First-principles data

Calculations on a nanosheet of SnBiSbTe<sub>4</sub> (R3m, #160) (2 ML) with LDA yield an electron affinity (EA) of 4.63 eV.
With HSE06@PBE, we obtain for the (010) surface plane of Ga<sub>2</sub>AlAs<sub>2</sub>Sb (Cm, #8) (6.3 Å thick) an electron affinity (EA) of 4.50 eV.
With HSE06@PBE, we obtain for the (010) surface of CdBiS2Br (C2/m) (6.0 Å film) an electron affinity (EA) of 4.42 eV.
Calculations on the (10-10) surface plane of wurtzite germanium carbide (slab thickness 14.1 Å, H-passivated) with HSE06@PBE yield an electron affinity (EA) of 1.45 eV.
With B3LYP, we obtain for the (010) surface plane of wolframite-type scandium tantalate (11.3 Å thick) an electron affinity (EA) of 2.26 eV.
Calculations on the (010) surface of AgBiS (Pnma) (4.4 Å film) with HSEsol yield an electron affinity (EA) of 4.64 eV.
With PBEsol, we obtain for the (110) surface plane of Y<sub>2</sub>Sc<sub>3</sub>N<sub>5</sub> (I4/mmm, #139) (9.3 Å thick) an electron affinity (EA) of 3.24 eV.
Measurements on InSe (layered, R3m) find an electron affinity of 4.45 eV (few layers). With rVV10, we obtain for a nanosheet of β-indium monoselenide (P6<sub>3</sub>/mmc, #194) (1-layer slab) an electron affinity (EA) of 4.77 eV.
With HSE06@PBE, we obtain for the (111) surface of vacancy-ordered double perovskite Cs2SnCl6 (Fm-3m) (11.9 Å film) an electron affinity (EA) of 3.59 eV.
With HSE06@PBE, we obtain for the (11-20) surface of InGaN2 (P3m1) (6.7 Å film) an electron affinity (EA) of 4.39 eV.
With optB86b-vdW, we obtain for the (11-20) surface plane of WSiC<sub>2</sub> (P3m1, #156) (6.2 Å thick) an electron affinity (EA) of 4.74 eV.
Calculations on the (100) surface plane of TiSiO<sub>4</sub> (titanium orthosilicate) (Cmmm, #65) (9.4 Å thick) with r2SCAN yield an electron affinity (EA) of 6.88 eV.